First-principles data

NaBF4 (I41/a) / r2SCAN / ρ: 2.85 g/cm^3 / cohesive energy: 4.96 eV per atom [experiment: NaBF4 (Cmcm): density 2.47 g/cm³ (293.15 K)]
SrBi2O6 (strontium bismuth oxide) (P-31m) / r2SCANh / volume: 15.8 Å3/atom [experiment: volume 15.77 Å³/atom (diffraction)]
YAgTe2 (yttrium silver telluride) (R-3m) / an optimally tuned hybrid with spin-orbit coupling / calculated E_gap: 1.42 eV
LiSbO3 (R-3), temperature: 300, carriers: electrons, doping: 19 / AMSET in r2SCAN / electron mobility at room temperature (AMSET): 98 cm²/Vs / thermoelectric power from AMSET for 10¹⁹ electrons/cm³ at room temperature: -165 uV/K / n-type PF_max at room temperature calculated with AMSET: 3.4 μW/(cm K²)
distorted infinite-layer CaFeO2 / r2SCAN / volume: 12.5 Å3/atom [experiment: CaFeO2 (P4/mmm): volume 12.69 Å³/atom (diffraction)]
K3Cu2O4 (potassium copper oxide) (Cmcm) / r2SCAN / volume: 16.3 Å3/atom
La2YC6 (lanthanum yttrium carbide) (C2/m) / r2SCAN / total magnetic moment per atom: 0.00 μB per atom
ordered Sr0.5Ca0.5Br2 (R-3m) / HSE06 / calculated E_gap: 5.62 eV
CdNi3Mn6F20 (cadmium nickel manganese fluoride) (P2) / r2SCAN+U (remark: the magnetic order is undecided) / total magnetic moment per atom: 0.80 μB per atom
Li4SiS4 (C2/c) / r2SCAN / formation energy from the elements: -1.29 eV per atom
LuRuB2 (Pnma) / PBE / ρ: 10.30 g/cm^3 / formation energy ΔE_cp relative to the most competing phases: -15 meV/atom / cohesive energy: 6.50 eV per atom / N(E_F): 0.64 per eV per atom
In2TiBr6 (I4/m) / r2SCAN+rVV10 / formation energy from the elements: -1.10 eV per atom